{"formula": "titanium tin carbide MAX phase", "xc": "DFT (LDA)", "volume [Å³ per atom]": 14.2}
{"formula": "1T-titanium diselenide", "sg": "P-3m1, trigonal", "xc": "rVV10", "lattice constant a [Å]": 3.586, "lattice constant c [Å]": 6.075, "experimental value": "a = 3.528, c = 6.003 Å"}
{"formula": "CaZn2N2", "sg": "P-3m1, trigonal", "case": "geometry: r2SCAN", "xc": "LC-ωPBE", "calculated band gap [eV]": 6.89, "experimental value": "band gap 1.9 eV (crystalline CaZn2N2, powder, 300 K, optical absorption)"}
{"formula": "hexaindium heptasulfide (In6S7)", "sg": "P21/m, monoclinic", "xc": "DFT (r2SCAN)", "lattice constant a [Å]": 9.174, "lattice constant b [Å]": 3.908, "cell angle β [degrees]": 102.01, "experimental value": "a = 9.088 Å (on the paper's own axes)"}
{"formula": "Sb2O3", "sg": "Fd-3m", "xc": "HSE06+D3", "calculated least direct gap [eV]": 4.27, "experimental value": "Sb2O3 (Pccn): band gap 3.32 eV (powder, UV-Vis diffuse reflectance)"}
{"formula": "Ag7AsS6", "sg": "P213", "xc": "DFT (PBEsol)", "lattice constant a [Å]": 10.344, "experimental value": "a = 10.475 Å (diffraction)"}
{"formula": "cubic elpasolite Cs2KMnF6", "xc": "vdW-DF3-opt2", "volume [Å³ per atom]": 18.2}
{"formula": "BaMn2As2", "sg": "I4/mmm", "xc": "rev-vdW-DF2", "remark": "in its own antiferromagnetic order", "magnetic moment [μB per atom]": 0.00}
{"formula": "α-Cs3Sb2Cl9", "sg": "P321", "xc": "SCAN", "lattice constant a [Å]": 7.596, "lattice constant c [Å]": 9.309, "experimental value": "a = 7.633, c = 9.345 Å (diffraction)"}
{"formula": "wurtzite-stannite copper cadmium germanium sulfide", "xc": "revTPSS", "formation energy [eV per atom]": -0.32}
{"formula": "cubic potassium niobate", "xc": "revTPSS", "formation energy [eV per atom]": -2.52, "experimental value": "KNbO3 (orthorhombic perovskite, Amm2): formation enthalpy -1336 kJ/mol, or -2.769 eV/atom (powder, 298 K, oxide melt solution calorimetry with thermochemical cycle)"}
{"formula": "trigonal lithium hexafluorozirconate", "xc": "PET-MAD, harmonic, on a structure that the potential relaxed and DFT didn't", "remark": "without LO-TO splitting", "highest zone-center phonon [cm⁻¹]": 573}